Computed values

We ran HSE06 hybrid DFT on calcium-doped wurtzite ZnO (25% of cation sites) (zero stress, one Zn36Ca12O48 special quasirandom structure (SQS)) (remark: not checked against measurements) and found that its a-axis lattice parameter is 3.385 Å and its c lattice parameter is 5.265 Å.
We ran DFT (PBEsol) on polar o-HfO2 with 6.25% of the cations replaced by Eu and 1.56% of the O sites left vacant as compensation (zero stress, one Hf30Eu2O63 special quasirandom structure (SQS)) (remark: not checked against measurements) and found that its a-axis lattice parameter is 5.249 Å, its unit-cell dimension along the b axis is 5.037 Å and its c lattice parameter is 5.076 Å.
When wurtzite AlN with Li on 16.7% of the cation sites and V on 16.7% of the cation sites (stress-free, one quasi-random Al32Li8V8N48 cell) is calculated with r2SCAN meta-GGA (remark: not checked against measurements), the a-axis lattice parameter is 3.156 Å and the c lattice parameter is 4.954 Å.
We ran DFT-LDA on anatase TiO2 with 4 In for Ti and 4 Sb for Ti in 8 formula units (lowest arrangement found, stress-free, space group I-4m2, the ideal anatase cell's axes a ≤ b) (remark: not checked against measurements) and found that its cell length a is 3.935 Å, its length of lattice vector b is 3.935 Å, its unit cell parameter c is 10.509 Å and its unit-cell volume per formula unit (V/Z) is 40.68 Å^3.
We ran DFT (PBEsol) on HfO2 (Pca2₁) doped with Si at 3.12% of the cation sublattice (zero stress, one Hf31SiO64 special quasirandom structure (SQS)) (remark: not checked against measurements) and found that its a-axis lattice parameter is 5.241 Å, its unit-cell dimension along the b axis is 5.002 Å and its c lattice parameter is 5.029 Å.
When layered hexagonal phase of ZnO with a cadmium cation fraction of 41.7%, constrained to stay flat (zero stress, one Zn28Cd20O48 special quasirandom structure (SQS)) is calculated with r²SCAN+rVV10 (remark: not checked against measurements), the a-axis lattice parameter is 3.584 Å and the c lattice parameter is 4.600 Å.
We ran r2SCAN meta-GGA on layered hexagonal (held flat) AlN with compensating vacancies on 2.08% of the cation sites and compensating vacancies on 2.08% of the N sites (fully relaxed Al47N47 supercell) and found that its a-axis lattice parameter is 3.302 Å and its c lattice parameter is 4.137 Å.
We ran r²SCAN+rVV10 on rock-salt AlN co-doped with 25 at.% Zn and 25 at.% Zr (cation basis) (zero stress, one Al24Zn12Zr12N48 special quasirandom structure (SQS)) (remark: not checked against measurements) and found that its a-axis lattice parameter is 4.293 Å.
We ran DFT-LDA on perovskite SrTiO3 with 4 Ca for Sr in 8 formula units (one quasi-random cell, (001) film at +1% biaxial strain, space group Pm, pseudocubic axes a ≤ b) (remark: not checked against measurements; for one orientation of the dopants) and found that its cell length a is 3.861 Å, its length of lattice vector b is 3.861 Å, its unit cell parameter c is 3.780 Å and its unit-cell volume per formula unit (V/Z) is 56.35 Å^3.
We ran DFT-LDA on rock salt Al0.67Sc0.33N with Lu on 8.33% of the cation sites (stress-free, one quasi-random Al28Sc16Lu4N48 cell) (remark: not checked against measurements) and found that its a-axis lattice parameter is 4.241 Å.
We ran r2SCAN meta-GGA on wurtzite AlN co-doped with Be on 8.33% of cation sites and O on 8.33% of anion sites (zero stress, one Al44Be4N44O4 special quasirandom structure (SQS)) (remark: not checked against measurements) and found that its a-axis lattice parameter is 3.095 Å and its c lattice parameter is 4.935 Å.
When PtTe (space group R-3m) is calculated with r2SCAN meta-GGA (remark: without dispersion, so weakly bound layers or chains may lie too far apart), the lattice parameter a (hexagonal setting) is 3.977 Å and the lattice parameter c (hexagonal setting) is 20.724 Å.
When layered hexagonal (held flat) GaN with Gd on 4.17% of the cation sites (stress-free, one quasi-random Ga46Gd2N48 cell) is calculated with r²SCAN+rVV10 (remark: not checked against measurements), the a-axis lattice parameter is 3.334 Å and the c lattice parameter is 4.717 Å.
When ScCu2 (space group I4/mmm) is calculated with DFT (PBEsol), the a-axis length is 3.251 Å and the unit-cell parameter c is 8.246 Å.
We ran r2SCAN meta-GGA on SrZn2 (space group Imma) (cell edges ordered a < c < b) and found that its a-axis length is 4.750 Å, its length of lattice vector b is 7.728 Å and its unit-cell parameter c is 7.641 Å. In experiments on it, a = 4.779, b = 7.795, c = 7.82 Å (diffraction, on the paper's own axes).
We ran r2SCAN meta-GGA on LuCoGa5 (space group P4/mmm) and found that its a-axis length is 4.143 Å and its unit-cell parameter c is 6.664 Å. When it is measured, a = 4.184, c = 6.718 Å (HoCoGa5-type tetragonal, single crystal).
We ran r2SCAN meta-GGA on rocksalt-phase AlN, O on 6.25% of anion sites, compensating cation vacancies on 2.08% of cation sites (fully relaxed Al47N45O3 supercell) (remark: not checked against measurements) and found that its a-axis lattice parameter is 4.035 Å.
We ran r2SCAN meta-GGA on Hf0.5Zr0.5O2 (Pca2₁) doped with Te at 3.12% of the cation sublattice (zero stress, one Zr16Hf15TeO64 special quasirandom structure (SQS)) (remark: not checked against measurements) and found that its a-axis lattice parameter is 5.279 Å, its unit-cell dimension along the b axis is 5.060 Å and its c lattice parameter is 5.085 Å.
We ran r²SCAN+rVV10 on R3c-LiNb0.364Ta0.636O3, 180° wall on (11-20) (the Y wall, one random arrangement of 220 sites) and found that its a-axis lattice parameter (single domain) is 5.116 Å and its c_single-domain is 13.79 Å.
We ran DFT (PBEsol) on layered hexagonal phase of AlN with a lutetium cation fraction of 8.33%, constrained to stay flat (lattice-matched in plane to wurtzite (0001), biaxially strained by +3%, one SQS supercell (Al44Lu4N48)) (remark: not checked against measurements) and found that its a-axis lattice parameter is 3.260 Å and its c lattice parameter is 4.325 Å.
When layered hexagonal phase of GaN with a scandium cation fraction of 41.7%, constrained to stay flat (lattice-matched in plane to wurtzite (0001), biaxially strained by +1%, one SQS supercell (Ga28Sc20N48)) is calculated with DFT (PBEsol) (remark: not checked against measurements), the a-axis lattice parameter is 3.365 Å and the c lattice parameter is 4.699 Å.
When orthorhombic Pca2_1 ZrO2 with La and Ti on 6.25% and 3.12% of the cation sites and compensating V_O on 1.56% of the O sites (zero stress, one Zr29La2TiO63 special quasirandom structure (SQS)) is calculated with HSE06 hybrid DFT (remark: not checked against measurements), the a-axis lattice parameter is 5.300 Å, the unit-cell dimension along the b axis is 5.080 Å and the c lattice parameter is 5.121 Å.
When wurtzite Al0.83Sc0.17N with Y on 4.17% of the cation sites (stress-free, one quasi-random Al38Sc8Y2N48 cell) is calculated with r2SCAN meta-GGA (remark: not checked against measurements), the a-axis lattice parameter is 3.212 Å and the c lattice parameter is 5.043 Å.
We ran DFT (PBEsol) on oxygen-deficient Al-doped rutile TiO2 (2 Ti-site Al and 1 O vacancy in 8 f.u.) (lowest-energy configuration found, (110) film strained 50% of the way to the MoO2 lattice, space group Cm, ideal rutile axes with a ≤ b) (remark: not checked against measurements) and found that its cell length a is 4.638 Å, its length of lattice vector b is 4.638 Å, its unit cell parameter c is 2.861 Å, its unit-cell volume per formula unit (V/Z) is 30.77 Å^3 and its maximum deviation of the cell angles from 90° is 0.5 degrees.